Q: What does LDA give for TiNbGe2Si2 (space group C2) (remark: doubtful: it includes the strain energy of another functional's geometry)?
A: The heat of formation is -0.5 eV atom⁻¹.

Q: What does PBE give for a sheet of Hf2TiS3Se3?
A: The mean distance to the closest neighbouring atom is 2.539 Å, the separation of the outermost nuclei along the surface normal is 3.265 Å, the unit cell dimension a is 3.647 Å, the lattice parameter b is 18.89 Å and the Ti-site bond length averaged over the 6 nearest neighbours is 2.529 Å.

Task: estimate the GFN1-xTB (tight binding) result for 2H-WSe2 (space group P63/mmc, hexagonal) (+1% biaxial strain in the (0001) plane, other dimensions held).
Answer: hole conductivity effective mass (directional harmonic mean) 0.729 m₀, total energy per atom referenced to zero strain 2.406 meV per atom and mean biaxial stress (tension positive) 1.989 GPa
Measurements on WSe2 (1H monolayer, P63/mmc) find a hole mass of 0.4 m_e (monolayer, doped, scanning SET compressibility).

Q: What does PET-OMat-S (machine-learned potential) give for CrTiNbN3 (space group P3m1) (remark: without LO-TO splitting)?
A: The highest-frequency Γ mode without LO–TO splitting is 566 cm⁻¹.

Q: What does PBEsol give for 1T-PtTe2?
A: The (ρλ)_ab is 15.61 10⁻¹⁶ Ω m² and the product of resistivity and electron mean free path along the c direction is 17.62 10⁻¹⁶ Ω m².

Task: estimate the HSEsol result for cubic TaAs (space group Fm-3m, cubic).
Answer: calculated bandgap 0.0 eV

Task: estimate the PET-OMat-S (machine-learned potential) result for orthorhombic AuCuSn2 (space group Pmma, orthorhombic) (remark: without LO-TO splitting).
Answer: highest-frequency Γ mode without LO–TO splitting 191 cm⁻¹

Q: What does PBEsol give for triclinic LuAgV4O12 (space group P-1, triclinic) (+1% biaxial strain in the (001) plane)?
A: The calculated lowest direct bandgap is 1.562 eV.

Q: What does PET-OMat-S (machine-learned potential) give for Sc3InAlN5 (space group C2/c)?
A: The heat of formation is -1.3 eV atom⁻¹.

Task: estimate the r²SCAN result for rhombohedral ScIn2GaO6 (space group R3, rhombohedral) (+2% uniaxial strain along [1-100], other dimensions held).
Answer: calculated bandgap 2.9 eV

Task: estimate the r²SCAN result for hexagonal LiZnSb (space group P63mc) (at 1.5 GPa) (remark: doubtful).
Answer: electron band mass 0.14 m₀

Task: estimate the r²SCAN result for rhombohedral CdHgSSe (space group R3m, rhombohedral) (-1% uniaxial strain along [0001]).
Answer: total energy per atom referenced to zero strain 0.551 meV per atom and uniaxial stress σ (positive in tension) -0.604 GPa

Task: estimate the PBE+U result for tetragonal Hg2TiMnO6 (space group P4/mmm, tetragonal) (remark: doubtful).
Answer: mean density of states in a window of roughly ±0.2 eV centred on EF 0.312 states/eV per atom and spin polarization near EF 18.20 %

Q: What does GW (G₀W₀@PBE) give for GaAlN2 (space group P3m1)?
A: The calculated lowest direct bandgap is 4.116 eV.

Task: estimate the PBE+U result for Sr5Mn5O14 (space group P-3m1).
Answer: unit cell dimension a 5.649 Å and length of lattice vector c 11.72 Å

Q: What does r²SCAN give for tetragonal La2ScAlO6 (space group I4/m, tetragonal)?
A: The atomic volume is 12 Å³ per atom.

Q: What does SevenNet-l3i5 (machine-learned potential) give for tetragonal Sr2MnVO6 (space group P4/mmm, tetragonal) (remark: without LO-TO splitting)?
A: The highest-frequency Γ mode without LO–TO splitting is 571 cm⁻¹.

Task: estimate the PBEsol result for orthorhombic CoVO4 (space group Cmmm, orthorhombic) (+1% biaxial strain in the (010) plane).
Answer: unit cell dimension a 6.222 Å, lattice parameter b 6.210 Å, length of lattice vector c 2.833 Å, ρ_calc 5.275 g/cm3, mean distance to the closest neighbouring atom 1.868 Å and smallest first-neighbour distance of vanadium 1.883 Å

Q: What does PBE give for c-ZrO2 (remark: without LO-TO splitting)?
A: The highest-frequency Γ mode without LO–TO splitting is 546 cm⁻¹.
Experimentally, ZrO2 (monoclinic, P21/c) has a highest zone-centre phonon of 757 cm⁻¹ (highest Raman-active mode, Raman spectroscopy).

Q: What does SevenNet-0 (machine-learned potential) give for tetragonal PbSnZr2O6 (space group P4/mmm, tetragonal) (remark: without LO-TO splitting)?
A: The highest-frequency Γ mode without LO–TO splitting is 738 cm⁻¹.

Task: estimate the LDA result for GaAl5P6 (space group Cm).
Answer: calculated bandgap 1.5 eV

Q: What does LDA give for tetragonal NiSi3P4 (space group I-42m, tetragonal) (+4.5% uniaxial strain along [110], other dimensions held)?
A: The mean distance to the closest neighbouring atom is 2.203 Å, the smallest first-neighbour distance of nickel is 2.152 Å and the maximum first-shell bond length around nickel is 2.163 Å.

Q: What does PBE give for TiSO5 (space group Pnma)?
A: The unit cell dimension a is 11.21 Å, the lattice parameter b is 5.310 Å, the length of lattice vector c is 6.657 Å, the ρ_calc is 2.680 g/cm3 and the mean distance to the closest neighbouring atom is 1.572 Å.
Experiment gives it a = 10.953, b = 5.152, c = 6.426 Å (298 K, diffraction, on the paper's own axes). Experiment gives TiSO5 (phase not stated) a density of 2.96 g/cm³.

Q: What does r²SCAN give for a sheet of MoSeTe (+2.4% biaxial strain in its plane)?
A: The electron band mass is 0.47 m₀.

Q: What does PBE0 give for monoclinic Sb4SSe3I4 (space group Pm, monoclinic)?
A: The calculated bandgap is 2.5 eV.

Task: estimate the LDA result for trigonal ordered Si0.5Sn0.5 (space group P3m1, trigonal) (remark: doubtful: the gap is so narrow that the bands may be crossed or inverted).
Answer: calculated lowest direct bandgap 0.109 eV

Q: What does LAK give for hexagonal Zr10Al3Sb3 (space group P-62m, hexagonal)?
A: The mean density of states in a window of roughly ±0.4 eV centred on EF is 0.535 states/eV per atom.

Task: estimate the r²SCAN+D3(BJ)-ATM result for alpha-LiSiNO (-1.2% uniaxial strain along [010]).
Answer: electron band mass 0.50 m₀

Q: What does PET-OMat-S (machine-learned potential) give for In3GaAl2N6 (space group P3m1)?
A: The modulus of rigidity (Hill average) is 71.98 GPa, the VRH Young's modulus is 185.2 GPa, the elastic stiffness c11 is 242.7 GPa, the elastic stiffness c12 is 93.25 GPa, the elastic stiffness c13 is 85.82 GPa and the elastic stiffness c33 is 285.8 GPa.

Q: What does LDA (VWN) give for hcp Cu (at 4.5 GPa)?
A: The mean density of states in a window of roughly ±0.2 eV centred on EF is 0.321 states/eV per atom and the mean magnitude of the group velocity on the Fermi surface is 9.645 10⁵ m/s.

Task: estimate the SCAN result for orthorhombic ordered CdSe0.5Te0.5 (space group Pmc21, orthorhombic) (remark: doubtful: it includes the strain energy of another functional's geometry).
Answer: heat of formation -0.6 eV atom⁻¹

Task: estimate the PBEsol result for orthorhombic MnTiO3 (space group Imma, orthorhombic) (remark: not the ground state).
Answer: heat of formation -2.3 eV atom⁻¹
When MnTiO3 (hexagonal, R-3) is measured, the formation enthalpy is -1359 kJ/mol (298 K).